Task: estimate the PBE+D4 result for trigonal Al2PAs in P3m1 (remark: without LO-TO splitting).
Answer: highest-frequency Γ mode without LO–TO splitting 423 cm⁻¹

Q: What does PBE+D3(BJ) give for trigonal iridium diselenide in P-3m1 (biaxial ε∥ = +2.4%, (0001) plane) (remark: without LO-TO splitting)?
A: The highest-frequency Γ mode without LO–TO splitting is 212 cm⁻¹.

Q: What does PBEsol+U give for B2 ScAl (remark: without LO-TO splitting)?
A: The highest-frequency Γ mode without LO–TO splitting is 291 cm⁻¹.

Task: estimate the PBEsol result for monoclinic Ga2GeSiO7 in Cm (remark: without LO-TO splitting).
Answer: highest-frequency Γ mode without LO–TO splitting 1031 cm⁻¹

Q: What does PET-OMat-S (machine-learned potential) give for trigonal HfMoN2 in P-3m1 (remark: without LO-TO splitting)?
A: The highest-frequency Γ mode without LO–TO splitting is 509 cm⁻¹.

Task: estimate the MACE-MPA-0 (machine-learned potential) result for InPbSi in P63/mmc (remark: without LO-TO splitting).
Answer: highest-frequency Γ mode without LO–TO splitting 137 cm⁻¹

Q: What does bond-order (force field) give for tetragonal Cd2TeSe in P-4m2 (ε_biax = -4.5% in the (001) plane, all other strains zero) (remark: without LO-TO splitting)?
A: The highest-frequency Γ mode without LO–TO splitting is 244 cm⁻¹.

Task: estimate the PBEsol result for monoclinic SrCaCd4As4 in C2/m (remark: without LO-TO splitting).
Answer: highest-frequency Γ mode without LO–TO splitting 189 cm⁻¹

Q: What does rev-vdW-DF2 give for orthorhombic germanium monosulfide in Pnma (biaxial ε∥ = +1.2%, (100) plane) (remark: without LO-TO splitting)?
A: The highest-frequency Γ mode without LO–TO splitting is 317 cm⁻¹.

Q: What does PBEsol give for SnSiO4 in Cmmm (+1% biaxial strain in the (010) plane) (remark: without LO-TO splitting)?
A: The highest-frequency Γ mode without LO–TO splitting is 807 cm⁻¹.

Task: estimate the PBE+D3(BJ) result for 2H-tungsten diselenide (biaxial ε∥ = -1.2%, (0001) plane) (remark: without LO-TO splitting).
Answer: highest-frequency Γ mode without LO–TO splitting 308 cm⁻¹
In the lab, unstrained WSe2 (P63/mmc) shows a highest zone-centre phonon of 310 cm⁻¹ (resonant Raman scattering).

Q: What does PET-MAD-S 1.6 (machine-learned potential) give for orthorhombic Li2AuAlN2 in Pmn21 (remark: without LO-TO splitting)?
A: The highest-frequency Γ mode without LO–TO splitting is 782 cm⁻¹.

Q: What does PBE+D3(BJ) give for rhombohedral InBAsBi in R3m (remark: without LO-TO splitting)?
A: The highest-frequency Γ mode without LO–TO splitting is 583 cm⁻¹.

Task: estimate the MACE-MPA-0 (machine-learned potential) result for monoclinic Cr7MoN8 in Cm (remark: without LO-TO splitting).
Answer: highest-frequency Γ mode without LO–TO splitting 533 cm⁻¹

Task: estimate the rev-vdW-DF2 result for 1T-PtS2 in P-3m1 (on the lattice of PtSe2) (remark: without LO-TO splitting).
Answer: highest-frequency Γ mode without LO–TO splitting 299 cm⁻¹
Experiment gives PtS2 (P-3m1) a highest zone-centre phonon of 343 cm⁻¹ (film, Raman).

Q: What does r2SCAN give for tetragonal ReGe2 in I4/mmm (remark: without LO-TO splitting)?
A: The highest-frequency Γ mode without LO–TO splitting is 256 cm⁻¹.

Q: What does r2SCAN give for wurtzite gallium arsenide in P63mc (biaxial ε∥ = +1.2%, (0001) plane) (remark: without LO-TO splitting)?
A: The highest-frequency Γ mode without LO–TO splitting is 261 cm⁻¹.
As measured, GaAs (P63mc) has a highest zone-centre phonon of 267 cm⁻¹ (nanostructure, Raman scattering at room temperature).

Q: What does LDA give for trigonal Cd2HgS3 in P3m1 (remark: without LO-TO splitting)?
A: The highest-frequency Γ mode without LO–TO splitting is 299 cm⁻¹.

Task: estimate the PET-MAD-S 1.6 (machine-learned potential) result for monoclinic Al5N2Sb2As in C2 (remark: without LO-TO splitting).
Answer: highest-frequency Γ mode without LO–TO splitting 618 cm⁻¹

Q: What does PET-OMat-S (machine-learned potential) give for monoclinic Co4NiSi10 in C2/m (remark: without LO-TO splitting)?
A: The highest-frequency Γ mode without LO–TO splitting is 382 cm⁻¹.

Task: estimate the SevenNet-l3i5 (machine-learned potential) result for tetragonal AsGa2AlN4 in P-42m (remark: without LO-TO splitting).
Answer: highest-frequency Γ mode without LO–TO splitting 625 cm⁻¹

Task: estimate the PBEsol result for rhombohedral Sr2BN2Cl in R-3m (remark: without LO-TO splitting).
Answer: highest-frequency Γ mode without LO–TO splitting 1736 cm⁻¹

Q: What does PBE give for orthorhombic Be3CuO4 in Amm2 (remark: without LO-TO splitting)?
A: The highest-frequency Γ mode without LO–TO splitting is 828 cm⁻¹.

Task: estimate the PBE result for hexagonal tin dioxide in P6222 (remark: without LO-TO splitting).
Answer: highest-frequency Γ mode without LO–TO splitting 857 cm⁻¹
As measured, SnO2 (rutile, P42/mnm) has a highest zone-centre phonon of 776 cm⁻¹ (single crystal, B2g, Raman).

Q: What does SevenNet-0 (machine-learned potential) give for tetragonal HfVN2 in P4/mmm (remark: without LO-TO splitting)?
A: The highest-frequency Γ mode without LO–TO splitting is 412 cm⁻¹.

Task: estimate the PET-OMat-S (machine-learned potential) result for cubic PdFe3 in Fm-3m (remark: without LO-TO splitting).
Answer: highest-frequency Γ mode without LO–TO splitting 221 cm⁻¹

Task: estimate the SevenNet-0 (machine-learned potential) result for half-Heusler yttrium palladium bismuthide (remark: without LO-TO splitting).
Answer: highest-frequency Γ mode without LO–TO splitting 121 cm⁻¹

Q: What does r²SCAN+rVV10 give for trigonal zirconium ditelluride in P-3m1 (remark: without LO-TO splitting)?
A: The highest-frequency Γ mode without LO–TO splitting is 216 cm⁻¹.

Q: What does PET-MAD-S 1.6 (machine-learned potential) give for hexagonal Hf2VNbN4 in P-6m2 (remark: without LO-TO splitting)?
A: The highest-frequency Γ mode without LO–TO splitting is 698 cm⁻¹.

Q: What does MACE-MPA-0 (machine-learned potential) give for monoclinic Hg8Se2Te3S3 in Pm (remark: without LO-TO splitting)?
A: The highest-frequency Γ mode without LO–TO splitting is 224 cm⁻¹.

Task: estimate the MACE-MPA-0 (machine-learned potential) result for rhombohedral PbMgS2 in R-3m (remark: without LO-TO splitting).
Answer: highest-frequency Γ mode without LO–TO splitting 259 cm⁻¹

Q: What does PBE give for ScBN2 in R3m (remark: without LO-TO splitting)?
A: The highest-frequency Γ mode without LO–TO splitting is 976 cm⁻¹.